First-principles data

CdHgSeS (Cc) by Stillinger-Weber (force field) -> volume 26 Å3/atom
Mg2Hg2ZnSe5 (R3m, no. 160) by r²SCAN+D4 -> volume 27 Å3/atom
Sr4SbPBr2 (I-4m2, no. 119) by mBEEF -> volume 35 Å3/atom
TiAl2Si (I4/mmm) by r2SCAN -> volume 15 Å3/atom
HfRh2Cu (P4/mmm, no. 123) by r2SCAN -> volume 15 Å3/atom
La2GeMoO8 (I-4, no. 82) by r2SCAN -> volume 14 Å3/atom
Sc3Ti3W2Zn4 (I4/mmm, no. 139) by HSE06 -> volume 17 Å3/atom
In3NAsSb (P3m1, no. 156) by MACE-MPA-0 (machine-learned potential) -> volume 27 Å3/atom
rhombohedral LaAlO3 (R-3c) by r2SCAN -> volume 11 Å3/atom [observed: volume 10.85 Å³/atom (diffraction)]
BaTi2As2O (P4/mmm) by HISS -> volume 20 Å3/atom
In2SnI4 (C2/m, no. 12), pressure: 1 GPa by LDA -> volume 35 Å3/atom
Nb5Mo3 (P4/mmm), at 3 GPa by r²SCAN+SOC -> volume 17 Å3/atom
Sr2AlBiO6 (I4/m, no. 87) by PBEsol -> volume 13 Å3/atom
MgAlIn2 (I-4m2, no. 119), (001) biaxial strain, ε = +1.5% by TM -> volume 22 Å3/atom
Ga3B2As4Sb (Imm2, no. 44) by PET-OMat-S (machine-learned potential) -> volume 20 Å3/atom
cubic antiperovskite Ca3GeO, -0.75% [001] uniaxial strain by HSE06 -> volume 21 Å3/atom [observed: unstrained Ca3GeO (Pm-3m): volume 21.14 Å³/atom (diffraction)]
AlGa2PO7 (Cm, no. 8) by r2SCAN -> volume 11 Å3/atom
RhCu2Ga (P4/mmm, no. 123), +2% [110] uniaxial strain by HSE06 -> volume 13 Å3/atom
NaCaBi (F-43m) by PET-OMat-S+D3(BJ) (machine-learned potential) -> volume 34 Å3/atom
Cd3HgS2Se2 (R3m, no. 160), (10-10) biaxial strain, ε = +2% by PBEsol -> volume 27 Å3/atom
TiPb2O6 (P-31m, no. 162) by r2SCAN -> volume 12 Å3/atom
Sn2Se5 (C2/m, no. 12) by PBEsol -> volume 28 Å3/atom
PbSnSSe (Cm) by LDA -> volume 25 Å3/atom
Zr2SnN (P63/mmc) by MACE-MPA-0 (machine-learned potential) -> volume 17 Å3/atom